{"compound": "lead hafnate", "space_group": "Amm2", "method": "DFT (r2SCAN)", "calculated band gap Eg [eV]": 3.1, "observed": "PbHfO3 (perovskite, Pbam): band gap = 3.4 eV (optical measurement)"}
{"compound": "hafnium diboride", "system": "(11-20) film, about 8 Å thick, with Lu for the outermost Hf", "method": "WC", "calculated band gap Eg [eV]": 0.0}
{"compound": "Ge2SeS", "system": "sheet", "method": "DFT-LDA", "calculated band gap Eg [eV]": 1.0}
{"compound": "NbW4", "space_group": "Fmmm", "system": "(010) surface, 9.0 Å film", "method": "DFT (PBEsol)", "calculated band gap Eg [eV]": 0.0}
{"compound": "Al4In2WO12", "space_group": "P1", "method": "DFT (r2SCAN)", "calculated band gap Eg [eV]": 3.2}
{"compound": "Li2RhGa", "space_group": "F-43m", "method": "AM05", "calculated band gap Eg [eV]": 0.0}
{"compound": "AuNiSn", "system": "(001) film, about 12 Å thick, with Pb for the outermost Sn", "method": "r²SCAN+rVV10", "calculated band gap Eg [eV]": 0.0}
{"compound": "LaSiGeNbO8", "space_group": "I-4m2", "method": "DFT (PBE)", "calculated band gap Eg [eV]": 2.6}
{"compound": "K2NaAlF6", "space_group": "Fm-3m", "system": "(110) surface, 5.7 Å film", "method": "HSE06@PBE", "calculated band gap Eg [eV]": 7.4}
{"compound": "La3LuO6", "space_group": "Cm", "method": "hybrid DFT (HSE06)", "calculated band gap Eg [eV]": 5.4}
{"compound": "(010) beta-NaFeO2-type lithium indium diselenide surface", "system": "4.3 Å film", "method": "PBE0@PBE", "calculated band gap Eg [eV]": 3.9, "observed": "bulk LiInSe2 (Pna21): band gap = 2.86 eV"}
{"compound": "(100) kesterite Ag2ZnSiSe4 surface", "system": "15.0 Å film", "method": "optB88-vdW", "calculated band gap Eg [eV]": 1.0}